First-principles data

- BaMg2Ag3 (space group Cmcm): DFT (r2SCAN) shear modulus G 15 GPa, elastic modulus 40 GPa
- AuHf48Mg15N16 (space group Fmm2, #42): DFT (r2SCAN) shear modulus G 79 GPa, elastic modulus 196 GPa
- Mg2AsN3 (space group Cmc21): DFT (r2SCAN) shear modulus G 77 GPa, elastic modulus 196 GPa
- Au5V (space group C2/m, #12): DFT (r2SCAN) shear modulus G 33 GPa, elastic modulus 91 GPa
- ordered Mg0.25Zn0.75O (space group I-42m, #121): r²SCAN+rVV10 shear modulus G 42 GPa, elastic modulus 114 GPa
- AlCo6Mn5 (space group P-3m1, #164): DFT (r2SCAN) shear modulus G 126 GPa, elastic modulus 314 GPa
- Ag3BaTe3 (space group Immm, #71): r²SCAN+rVV10 shear modulus G 10 GPa, elastic modulus 27 GPa
- MoZr16Pb15O48 (space group P1, #1): DFT (r2SCAN) shear modulus G 53 GPa, elastic modulus 137 GPa
- gamma-Zn8Ag5: DFT (PBEsol) shear modulus G 57 GPa, elastic modulus 146 GPa
- Zr3La2Ge4 (space group P2_1/c, #14): DFT (r2SCAN) shear modulus G 58 GPa, elastic modulus 146 GPa
- Li3BiTe3 (space group R-3): r²SCAN+rVV10 shear modulus G 15 GPa, elastic modulus 39 GPa
- Y4C5 (space group P2/m): DFT (r2SCAN) shear modulus G 60 GPa, elastic modulus 151 GPa
- CdAgLaAs2 (space group P3m1, #156): DFT (r2SCAN) shear modulus G 30 GPa, elastic modulus 79 GPa
- Zr5Sn3Se (space group P63/mcm): DFT (r2SCAN) shear modulus G 73 GPa, elastic modulus 181 GPa
- InTe2 (space group P-3m1, #164): DFT (r2SCAN) shear modulus G 12 GPa, elastic modulus 34 GPa
- CdCu2SiSe2S2 (space group C2, #5): r²SCAN+rVV10 shear modulus G 28 GPa, elastic modulus 75 GPa
- SnBeAg2Se4 (space group I-42m, #121): DFT (r2SCAN) shear modulus G 18 GPa, elastic modulus 50 GPa
- V2MnTeO7 (space group P-1, #2): DFT (r2SCAN) shear modulus G 37 GPa, elastic modulus 94 GPa
- SnRh4La2Sb3 (space group P-4m2, #115): DFT (r2SCAN) shear modulus G 41 GPa, elastic modulus 111 GPa
- Nb4Ba3O12 (space group P4/mmm, #123): DFT (r2SCAN) shear modulus G 105 GPa, elastic modulus 266 GPa
- GdHI2 (space group P6_3/mmc, #194): r²SCAN+rVV10 shear modulus G 16 GPa, elastic modulus 41 GPa
- GaBe2CuTe4 (space group I-42m, #121): r²SCAN+rVV10 shear modulus G 34 GPa, elastic modulus 86 GPa
- Ac6PuO12 (space group R-3): DFT (r2SCAN) shear modulus G 43 GPa, elastic modulus 116 GPa
- PtScSi (space group Pnma, #62): DFT (r2SCAN) shear modulus G 68 GPa, elastic modulus 178 GPa
- BZO (BaZrO3) (space group I4/mcm, #140): r²SCAN+rVV10 shear modulus G 97 GPa, elastic modulus 242 GPa [measured: BaZrO3 (Pm-3m): shear modulus 97.2 GPa (polycrystal, 96% dense, 298 K), Young's modulus 243 GPa]
- Cu2Sc6O (space group C2/m, #12): DFT (r2SCAN) shear modulus G 40 GPa, elastic modulus 103 GPa
- Zr6PdBi2 (space group P-62m): DFT (r2SCAN) shear modulus G 59 GPa, elastic modulus 150 GPa
- NdCoGe3 (space group I4mm): DFT (r2SCAN) shear modulus G 58 GPa, elastic modulus 146 GPa
- Au2BaS2 (space group I4_1/amd, #141): r²SCAN+rVV10 shear modulus G 11 GPa, elastic modulus 30 GPa
- Cd8Ag4La (space group I4/mmm, #139): r²SCAN+rVV10 shear modulus G 23 GPa, elastic modulus 62 GPa
- Zr3Y4O12 (space group P-1, #2): DFT (r2SCAN) shear modulus G 81 GPa, elastic modulus 210 GPa
- Hf3TaN (space group Pm-3m): DFT (r2SCAN) shear modulus G 102 GPa, elastic modulus 257 GPa